Computed values

1. Pt3Ge5S3Se5, 2D sheet: PBEsol electronic density of states near the Fermi level (within about 0.2 eV) 0.376 states/eV per atom
2. MnFe4Ni11 [Cm], +2.4% biaxial strain in the (010) plane: MEAM (force field) mean atomic volume 11.6 Å³/atom
3. YGdCuO4 [Cmcm]: r2SCAN net spin moment 1.00 μB per atom
4. LaIrP [I41md], -0.75% biaxial strain in the (110) plane: r2SCAN relative change in the (110) interplanar spacing 0.816 %
5. CsAu3O2 [P-3m1]: PBE (remark: doubtful) lattice parameter c 5.254 Å
6. β-trigermanium tetranitride [P6_3/m], +2.4% uniaxial deformation along [0001]: PBE harmonic average of the effective mass of holes over crystal directions 1.431 m0, strain energy 7.543 meV atom⁻¹, stress along the uniaxial loading direction (positive for tension) 7.915 GPa
7. SrZn2Si2 [P-3m1]: r2SCAN electronic density of states near the Fermi level (within about 0.2 eV) 0.549 states/eV per atom
8. CuCo6Ni5 [P3m1]: PET-OMat-S (machine-learned potential) (remark: without LO-TO splitting) maximum zone-center phonon frequency (no LO-TO splitting) 289 cm⁻¹
9. rock-salt zirconium(III) nitride [Fm-3m]: r2SCAN (remark: without LO-TO splitting) maximum zone-center phonon frequency (no LO-TO splitting) 483 cm⁻¹
10. CaMgGe [F-43m], -1% equibiaxial strain in (111): PBEsol lowest optical-branch frequency at the BZ center (negative for an imaginary mode) 206.4 cm⁻¹
11. Ba2SrSn3O9 [P-3m1]: PBE mean atomic volume 14.4 Å³/atom
12. ordered Sc0.5Al0.5N [P3m1]: PBEsol (remark: without LO-TO splitting) maximum zone-center phonon frequency (no LO-TO splitting) 745 cm⁻¹
13. Ba2BiNbO6 [P4/mmm], at 10 GPa: r2SCAN+D3(BJ)-ATM calculated band gap E_g 0.00 eV; vs lab value: Ba2BiNbO6 (double perovskite, R-3): band gap = 2.8 eV (film, 300 K, UV-vis-NIR absorption)
14. ordered HgS0.5Se0.5 [Pmc2_1], in the Cd2SSe lattice: PBEsol average nearest-neighbor distance 2.555 Å, average of the 4 shortest interatomic distances from the Hg site 2.582 Å
15. hexagonal boron nitride, +5.4% shear, axes [1-100] and [11-20]: HSE06@PBE calculated band gap E_g 4.78 eV; vs lab value: unstrained BN (h-BN, P63/mmc): band gap = 6.1 eV
16. ordered Ga0.5Al0.5N [R3m], R3m chemical order, 25% hetero-pairs: SevenNet-0 (machine-learned potential) mean atomic volume 11.2 Å³/atom